First-principles data

PBEsol+DMFT gives PdPbI6 (space group R-3m) (+1.5% biaxial strain in the (0001) plane, other dimensions held) a largest lasting moment of a d shell in the paramagnet of 0.028 μB, a largest instantaneous moment of a d shell of 0.803 μB and a mass enhancement of the quasiparticles of 1.007.
r²SCANh gives HfCuLa3Se7 (space group #173) a calculated smallest direct gap of 2.804 eV.
r2SCAN predicts that SnAuBa (space group #47) (remark: doubtful: it includes the strain energy of another functional's geometry) has a formation energy of -0.73 eV/atom.
PET-OMAD-S (machine-learned potential) predicts that Pd2CoTi2Si4 (space group #164) (+1.6% uniaxial strain along [11-20], other dimensions held) has an energy relative to the unstrained cell of 2.785 meV/atom and a uniaxial stress, positive in tension of 3.575 GPa.
HSE12 predicts that B3P2As (space group P3m1) has a mean electron effective mass of 0.29 m_e.
PBEsol predicts that AuTl5O2Se (space group #123) has a calculated band gap of 0.00 eV.
PBEsol gives Al7LiSr2 (space group #115) (remark: without LO-TO splitting) a highest zone-center phonon frequency of 387 cm-1.
PBEsol predicts that ZnCd2Se2Te (space group #156) has a hole mass (harmonic mean over directions) of 0.153 m_e, a shear modulus (Hill average) of 18.05 GPa, a Young's modulus (Hill average) of 48.52 GPa, an elastic constant C11 of 80.69 GPa and an elastic constant C12 of 39.17 GPa.
BLYP+D3(BJ) gives In2GaAlN4 (space group Amm2) (-0.5% uniaxial strain along [100]) a calculated band gap of 0.98 eV.
rVV10 gives C20H14S2 (space group P21/c) a volume of 9.8 Å³/atom. As measured, it has a volume of 10.11 Å³/atom (93 K, diffraction).
HLE17 gives CrNaCs2F6 (space group #225) a net magnetic moment of 0.30 μB/atom.
HSE06 gives Ta2MgS4 (space group #58) a volume of 17.7 Å³/atom.
rev-vdW-DF2 gives LiH3O2 (space group C2/m) (-0.75% biaxial strain in the (001) plane) (remark: doubtful) a hole mass (harmonic mean over directions) of 3.330 m_e.
vdW-DF3-opt2 predicts that NbSe2 (space group #205) has a volume of 21.6 Å³/atom. Experiment gives NbSe2 (P-6m2) a volume of 22.24 Å³/atom (diffraction).
r2SCAN predicts that Ga5P3As2 (space group #5) has a shortest distance from P to its first shell of neighbours of 2.362 Å and a longest distance from P to its first shell of neighbours of 2.371 Å.
r2SCAN gives Pb3Sn2SeTe4 (space group Imm2) a hole mass (harmonic mean over directions) of 0.087 m_e.
MACE-MPA-0 (machine-learned potential) gives AlCuNi (space group #74) (at 4.5 GPa) a volume of 12.3 Å³/atom.
SevenNet-0 (machine-learned potential) gives Mn2HfP2 (space group #139) a formation energy of -0.81 eV/atom.
r2SCAN gives TiMnIrGe (space group F-43m) a formation energy of -0.52 eV/atom.
r2SCAN predicts that CdCu7 (space group #225) has a bulk modulus of 143 GPa.
r²SCAN+rVV10 gives Sb2STe2 (space group #10) (-1% uniaxial strain along [010]) a median energy of the optical transitions of 1.847 eV, an energy relative to the unstrained cell of 0.608 meV/atom and a uniaxial stress, positive in tension of -0.634 GPa.
PBEsol predicts that Zn2SbTi3O8 (space group R-3m) has a density of states within about 0.4 eV of the Fermi level of 0.352 states/eV per atom, a shear modulus (Hill average) of 63.25 GPa, a Young's modulus (Hill average) of 166.1 GPa, an elastic constant C11 of 219.0 GPa, an elastic constant C12 of 105.9 GPa and an elastic constant C13 of 98.20 GPa.
PBEsol gives Mg4TeSeS10 (space group P-1) a volume of 20.7 Å³/atom.
MS-PBEl predicts that BiSbTe3 (space group R3m) (remark: doubtful: it relaxed to a cell whose proportions differ from the given one's by over 8%) has a density of states within about 0.2 eV of the Fermi level of 0.487 states/eV per atom.